rev-vdW-DF2 run on HfTiNb2N4 [P2/m] finished: formation enthalpy = -1.66 eV atom⁻¹
PET-OMat-S (machine-learned potential) run on monoclinic Ni4SiV3 [Pm] finished: wavenumber of the lowest-lying optical phonon at the Brillouin zone centre (negative if imaginary) = 102.8 1/cm
DFT-LDA run on tetragonal copper gallium oxide (CuGaO2) [P4mm] (remark: doubtful: it includes the strain energy of another functional's geometry) finished: formation enthalpy = -0.94 eV atom⁻¹
PW91 run on rhombohedral PbB2SnO6 [R-3] (remark: without LO-TO splitting) finished: highest phonon wavenumber at q = 0 (without LO–TO splitting) = 1187 1/cm
DFT-LDA run on trigonal germanium diselenide (GeSe2) [P-3m1] finished: DOS near E_F (about ±0.2 eV) = 0.340 states/eV per atom, average band velocity magnitude at E_F = 3.390 10⁵ m/s
DFT (PBE) run on monoclinic diphosphorus trisulfide (P2S3) [C2/m] (remark: doubtful: it includes the strain energy of another functional's geometry) finished: formation enthalpy = 0.01 eV atom⁻¹; vs experiment: P2S3 (phase not stated): formation enthalpy -19.2 kcal/mol, or -0.167 eV/atom (relative to white phosphorus)
DFT (PBE) run on erniggliite (Tl2As2SnS6), +1.2% biaxial strain in the (0001) plane finished: calculated band gap E_g = 0.88 eV; vs experiment: unstrained Tl2As2SnS6 (P-3): band gap 1.68 eV (powder, diffuse reflectance)
DFT (PBEsol) run on YIn3N4 [R-3m] finished: cell volume per atom = 13.0 Å³ per atom
DFT (PBEsol) run on orthorhombic FePt2Ni [Cmmm] finished: cell volume per atom = 13.1 Å³ per atom
DFT (PBE) run on tetragonal Ba2GaTaO6 [P4/mmm] finished: formation enthalpy = -2.78 eV atom⁻¹
DFT (PBEsol) run on MgZnSbI [P3m1] finished: formation enthalpy = -0.25 eV atom⁻¹
DFT (PBEsol) run on cubic ZrIn3N4 [Pm-3m] finished: DOS near E_F (about ±0.2 eV) = 0.268 states/eV per atom